DFT results

Cs2Cu3SnF12 (R-3m) by r²SCAN -> bulk modulus divided by modulus of rigidity 2.03, longitudinal sound velocity 3.82 km s⁻¹, transverse acoustic velocity 2.08 km s⁻¹, Debye velocity 2.32 km s⁻¹, Debye temp. 271 K, κph,min 0.68 W/m·K
Hf₂CrRh (P4/mmm) by r²SCAN (remark: metallic, and in good metals electrons carry most of the heat) -> bulk modulus divided by modulus of rigidity 2.11, longitudinal sound velocity 4.58 km s⁻¹, transverse acoustic velocity 2.46 km s⁻¹, Debye velocity 2.75 km s⁻¹, Debye temp. 319 K, κph,min 0.80 W/m·K
CaCr2As2 (I4/mmm) by r²SCAN (remark: metallic, and in good metals electrons carry most of the heat) -> bulk modulus divided by modulus of rigidity 2.62, longitudinal sound velocity 4.32 km s⁻¹, transverse acoustic velocity 2.17 km s⁻¹, Debye velocity 2.44 km s⁻¹, Debye temp. 270 K, κph,min 0.67 W/m·K
C₁₀H₂₆IKN₂O₆ (P1̄) by r2SCAN+rVV10 -> bulk modulus divided by modulus of rigidity 2.28, longitudinal sound velocity 3.75 km s⁻¹, transverse acoustic velocity 1.97 km s⁻¹, Debye velocity 2.20 km s⁻¹, Debye temp. 316 K, κph,min 0.99 W/m·K
C₁₄H₁₂ClN₅ (P1̄) by r2SCAN+rVV10 -> bulk modulus divided by modulus of rigidity 1.82, longitudinal sound velocity 3.90 km s⁻¹, transverse acoustic velocity 2.20 km s⁻¹, Debye velocity 2.45 km s⁻¹, Debye temp. 338 K, κph,min 0.99 W/m·K
La₆ZnGa (I4/mmm) by r²SCAN (remark: metallic, and in good metals electrons carry most of the heat) -> bulk modulus divided by modulus of rigidity 1.66, longitudinal sound velocity 3.18 km s⁻¹, transverse acoustic velocity 1.83 km s⁻¹, Debye velocity 2.04 km s⁻¹, Debye temp. 190 K, κph,min 0.37 W/m·K
Nb₄CoGe (P4/mcc) by r²SCAN (remark: metallic, and in good metals electrons carry most of the heat) -> bulk modulus divided by modulus of rigidity 1.81, longitudinal sound velocity 6.27 km s⁻¹, transverse acoustic velocity 3.54 km s⁻¹, Debye velocity 3.93 km s⁻¹, Debye temp. 462 K, κph,min 1.2 W/m·K
Zr₄GaGe (P4/mcc) by r²SCAN (remark: metallic, and in good metals electrons carry most of the heat) -> bulk modulus divided by modulus of rigidity 1.51, longitudinal sound velocity 5.67 km s⁻¹, transverse acoustic velocity 3.36 km s⁻¹, Debye velocity 3.72 km s⁻¹, Debye temp. 407 K, κph,min 0.93 W/m·K
La₄Co₂Sn₅ (C2/m) by r²SCAN (remark: metallic, and in good metals electrons carry most of the heat) -> bulk modulus divided by modulus of rigidity 1.69, longitudinal sound velocity 3.91 km s⁻¹, transverse acoustic velocity 2.25 km s⁻¹, Debye velocity 2.50 km s⁻¹, Debye temp. 249 K, κph,min 0.52 W/m·K
Ag₂Au₉In (P4/mmm) by r²SCAN (remark: metallic, and in good metals electrons carry most of the heat) -> bulk modulus divided by modulus of rigidity 7.80, longitudinal sound velocity 3.12 km s⁻¹, transverse acoustic velocity 1.03 km s⁻¹, Debye velocity 1.17 km s⁻¹, Debye temp. 134 K, κph,min 0.42 W/m·K
Sc₂BiS (R3̄m) by r²SCAN (remark: metallic, and in good metals electrons carry most of the heat) -> bulk modulus divided by modulus of rigidity 1.67, longitudinal sound velocity 4.80 km s⁻¹, transverse acoustic velocity 2.77 km s⁻¹, Debye velocity 3.08 km s⁻¹, Debye temp. 327 K, κph,min 0.73 W/m·K
Nb₆FeIr (Pm3̄) by r²SCAN (remark: metallic, and in good metals electrons carry most of the heat) -> bulk modulus divided by modulus of rigidity 2.26, longitudinal sound velocity 5.71 km s⁻¹, transverse acoustic velocity 3.01 km s⁻¹, Debye velocity 3.37 km s⁻¹, Debye temp. 391 K, κph,min 0.99 W/m·K
Ti₂AgZn (P4/mmm) by r²SCAN (remark: metallic, and in good metals electrons carry most of the heat) -> bulk modulus divided by modulus of rigidity 1.93, longitudinal sound velocity 5.34 km s⁻¹, transverse acoustic velocity 2.95 km s⁻¹, Debye velocity 3.29 km s⁻¹, Debye temp. 387 K, κph,min 0.98 W/m·K
Co₂MnGa (P4/mmm) by r²SCAN (remark: metallic, and in good metals electrons carry most of the heat) -> bulk modulus divided by modulus of rigidity 1.96, longitudinal sound velocity 5.96 km s⁻¹, transverse acoustic velocity 3.28 km s⁻¹, Debye velocity 3.66 km s⁻¹, Debye temp. 482 K, κph,min 1.4 W/m·K; vs experiment: Co2MnGa (L21 full Heusler, Fm-3m): Debye temperature = 360 K (single crystal, calorimetric, specific heat)
Ba₅Sr₃ (Pmm2) by r²SCAN (remark: metallic, and in good metals electrons carry most of the heat) -> bulk modulus divided by modulus of rigidity 1.51, longitudinal sound velocity 2.42 km s⁻¹, transverse acoustic velocity 1.44 km s⁻¹, Debye velocity 1.59 km s⁻¹, Debye temp. 119 K, κph,min 0.19 W/m·K
Rb₂Sn(PO₄)₂ (P3̄) by r²SCAN -> bulk modulus divided by modulus of rigidity 2.02, longitudinal sound velocity 4.54 km s⁻¹, transverse acoustic velocity 2.48 km s⁻¹, Debye velocity 2.76 km s⁻¹, Debye temp. 326 K, κph,min 0.83 W/m·K
PbC₁₂N₄H₁₀Br₂ (P1̄) by r2SCAN+rVV10 -> bulk modulus divided by modulus of rigidity 2.20, longitudinal sound velocity 2.74 km s⁻¹, transverse acoustic velocity 1.46 km s⁻¹, Debye velocity 1.63 km s⁻¹, Debye temp. 205 K, κph,min 0.56 W/m·K
Pd(BF4)2 (C2/m) by r2SCAN+rVV10 -> bulk modulus divided by modulus of rigidity 2.27, longitudinal sound velocity 3.21 km s⁻¹, transverse acoustic velocity 1.69 km s⁻¹, Debye velocity 1.89 km s⁻¹, Debye temp. 249 K, κph,min 0.72 W/m·K
CaLa₂FeO₆ (C2/m) by r2SCAN+U -> bulk modulus divided by modulus of rigidity 2.72, longitudinal sound velocity 5.82 km s⁻¹, transverse acoustic velocity 2.89 km s⁻¹, Debye velocity 3.25 km s⁻¹, Debye temp. 407 K, κph,min 1.1 W/m·K
chalcopyrite CuAlS₂ (I4̄2d) by r²SCAN -> bulk modulus divided by modulus of rigidity 2.31, longitudinal sound velocity 6.31 km s⁻¹, transverse acoustic velocity 3.31 km s⁻¹, Debye velocity 3.70 km s⁻¹, Debye temp. 418 K, κph,min 1.0 W/m·K
FeCo4Ni7 (P-1) by r²SCAN (remark: metallic, and in good metals electrons carry most of the heat) -> bulk modulus divided by modulus of rigidity 2.07, longitudinal sound velocity 6.24 km s⁻¹, transverse acoustic velocity 3.38 km s⁻¹, Debye velocity 3.77 km s⁻¹, Debye temp. 510 K, κph,min 1.5 W/m·K
Li₃LaSe₃ (R3̄) by r²SCAN -> bulk modulus divided by modulus of rigidity 1.61, longitudinal sound velocity 4.16 km s⁻¹, transverse acoustic velocity 2.42 km s⁻¹, Debye velocity 2.69 km s⁻¹, Debye temp. 277 K, κph,min 0.60 W/m·K
BiN2F3 (P21/m) by r2SCAN+rVV10 -> bulk modulus divided by modulus of rigidity 1.74, longitudinal sound velocity 2.13 km s⁻¹, transverse acoustic velocity 1.21 km s⁻¹, Debye velocity 1.35 km s⁻¹, Debye temp. 155 K, κph,min 0.38 W/m·K
MgGeF₄ (C2) by r2SCAN+rVV10 -> bulk modulus divided by modulus of rigidity 1.91, longitudinal sound velocity 3.70 km s⁻¹, transverse acoustic velocity 2.06 km s⁻¹, Debye velocity 2.29 km s⁻¹, Debye temp. 285 K, κph,min 0.76 W/m·K
Mg₂NiZn₃ (R3̄m) by r²SCAN (remark: metallic, and in good metals electrons carry most of the heat) -> bulk modulus divided by modulus of rigidity 1.50, longitudinal sound velocity 5.59 km s⁻¹, transverse acoustic velocity 3.32 km s⁻¹, Debye velocity 3.68 km s⁻¹, Debye temp. 445 K, κph,min 1.1 W/m·K
Ba₄Y₂Fe₂O₁₁ (Pmc2₁) by r2SCAN+U -> bulk modulus divided by modulus of rigidity 1.86, longitudinal sound velocity 5.54 km s⁻¹, transverse acoustic velocity 3.10 km s⁻¹, Debye velocity 3.45 km s⁻¹, Debye temp. 411 K, κph,min 1.0 W/m·K
Na₃LiMn₂O₆ (C2/m) by r2SCAN+U -> bulk modulus divided by modulus of rigidity 1.40, longitudinal sound velocity 7.66 km s⁻¹, transverse acoustic velocity 4.63 km s⁻¹, Debye velocity 5.12 km s⁻¹, Debye temp. 714 K, κph,min 2.1 W/m·K
La₃Zn₂In₄ (C2/m) by r²SCAN (remark: metallic, and in good metals electrons carry most of the heat) -> bulk modulus divided by modulus of rigidity 1.58, longitudinal sound velocity 3.93 km s⁻¹, transverse acoustic velocity 2.30 km s⁻¹, Debye velocity 2.55 km s⁻¹, Debye temp. 253 K, κph,min 0.53 W/m·K
ErRh₂B₂C (I4/mmm) by r²SCAN (remark: metallic, and in good metals electrons carry most of the heat) -> bulk modulus divided by modulus of rigidity 4.23, longitudinal sound velocity 5.56 km s⁻¹, transverse acoustic velocity 2.36 km s⁻¹, Debye velocity 2.66 km s⁻¹, Debye temp. 345 K, κph,min 1.1 W/m·K
Zr₂Te₄O₁₁Br₂ (P1̄) by r2SCAN+rVV10 -> bulk modulus divided by modulus of rigidity 1.40, longitudinal sound velocity 3.81 km s⁻¹, transverse acoustic velocity 2.30 km s⁻¹, Debye velocity 2.55 km s⁻¹, Debye temp. 292 K, κph,min 0.70 W/m·K
VMnRu₂ (Fm3̄m) by r²SCAN (remark: metallic, and in good metals electrons carry most of the heat) -> bulk modulus divided by modulus of rigidity 2.16, longitudinal sound velocity 6.37 km s⁻¹, transverse acoustic velocity 3.41 km s⁻¹, Debye velocity 3.81 km s⁻¹, Debye temp. 477 K, κph,min 1.3 W/m·K
K2Ti4O9 (C2/m) by r²SCAN -> bulk modulus divided by modulus of rigidity 2.06, longitudinal sound velocity 6.11 km s⁻¹, transverse acoustic velocity 3.32 km s⁻¹, Debye velocity 3.70 km s⁻¹, Debye temp. 465 K, κph,min 1.3 W/m·K